* Ba2CaSn3O9 [P-3m1]: rigid-ion Morse (force field) bulk modulus 155 GPa
* Ba2RuTaO6 [P4/mmm], +3% (001) biaxial strain: PET-OMat-S (machine-learned potential) volume 14.4 Å³/atom
* RuCo2Pt3Ni2 [P4mm]: PBEsol net magnetic moment 0.48 μB/atom
* TiSiO4 [P2]: HSE06 calculated smallest direct gap 5.341 eV
* MnAl3O6 [R3]: PBEsol volume 8.9 Å³/atom
* Os2P2NCl [Pc]: PBE volume 14.2 Å³/atom
* La2SSe2 [P-6m2], (10-10)-plane biaxial strain: +2.4%, cell clamped out of plane: GW (G₀W₀@PBE) calculated smallest direct gap 2.481 eV
* InAgO [P-42m]: PBEsol formation energy -0.22 eV/atom
* TaNbV2O10 [Pm]: PET-OMat-S+D3(BJ) (machine-learned potential) (remark: without LO-TO splitting) highest zone-center phonon frequency 941 cm-1
* 33R-SiC, [1-100] axis strained by -3%, remaining dimensions unchanged: PET-OMat-S (machine-learned potential) energy relative to the unstrained cell 14.66 meV/atom, uniaxial stress, positive in tension -15.27 GPa
* K5AgSe3 [P-62m]: r2SCAN volume 36.5 Å³/atom
* Mg3GeO4 [Cmmm]: LDA (remark: doubtful) hole mass (harmonic mean over directions) 1.180 m_e
* ordered Cs0.5Rb1.5Se3 [Cm], -3% (001) biaxial strain: HSE06@PBE calculated smallest direct gap 1.422 eV
* BiSbSe3 [Pnma], -3% uniaxial deformation along [010]: LDA energy relative to the unstrained cell 5.439 meV/atom, uniaxial stress, positive in tension -2.217 GPa
* YGaN2 [P3m1], +2.4% (0001) biaxial strain: HSE06 calculated smallest direct gap 1.753 eV
* InGa2Al3N6 [P3m1], sheared by +3.38% between the [1-100] and [0001] axes: PBEsol mean distance to the nearest neighbour 1.925 Å, shortest distance from Ga to its first shell of neighbours 1.927 Å, longest distance from Ga to its first shell of neighbours 1.961 Å
* HfSnO4 [I41/a], P = 12 GPa: r2SCAN hole mass (harmonic mean over directions) 1.894 m_e
* ZrVGe4 [F222]: PBEsol volume 16.0 Å³/atom
* ordered SnSe0.5Te0.5 [P4/mmm], P = 1.5 GPa: LDA elastic constant C44 16.81 GPa, Poisson's ratio (Hill average) 0.267, longitudinal speed of sound in a polycrystal 3.924 km/s, transverse speed of sound in a polycrystal 2.213 km/s, elastic Debye temperature 243.0 K
* AgCu2Al [Fm-3m]: PET-OMat-S (machine-learned potential) formation energy -0.07 eV/atom
* GeSb2O6 [P-31m]: MACE-MPA-0 (machine-learned potential) bulk modulus 86 GPa
* W2MoVS8 [Pmm2]: GFN1-xTB (tight binding) (remark: without LO-TO splitting) highest zone-center phonon frequency 435 cm-1
* HfMoN2 [P-6m2]: WC density of states within about 0.2 eV of the Fermi level 0.606 states/eV per atom
* Cu2Se [Pn-3m], P = 4.5 GPa: r2SCAN volume 21.7 Å³/atom; vs experimental value: Cu2Se (F-43m) at ambient pressure: volume 16.60 Å³/atom (diffraction)